Crystal  Space group  Method  Result  experiment
magnesium zinc beryllium telluride MgZnBe2Te4  Pc  HSE06  computed least direct gap 2.89 eV  -
radium nickel carbide RaNiC2  P4/nmm  HSE06  computed least direct gap 0.95 eV  -
Mg16Se13S3  P63/mmc  HSE06  computed least direct gap 3.50 eV  -
BaBiO2(IO3)  Cmc21  HSE06  computed least direct gap 3.72 eV; computed band gap with spin-orbit coupling 3.57 eV; density 5.94 g/cm³; energy above competing phases 30 meV/atom  -
YPO4  P21/c  HSE06  computed least direct gap 7.63 eV; computed band gap with spin-orbit coupling 7.62 eV  YPO4 (I41/amd): optical gap = 8.55 eV (powder, 7 K, exciton peak in VUV luminescence excitation spectrum)
Cu(N2)(PF6)  P213  HSE06  computed least direct gap 5.79 eV  -
Al4SbAs3  P-43m  HSE06  computed least direct gap 1.36 eV; computed band gap with spin-orbit coupling 1.21 eV  -
lead cadmium zinc bromide Pb2CdZnBr8  I-4  HSE06  computed least direct gap 4.24 eV  -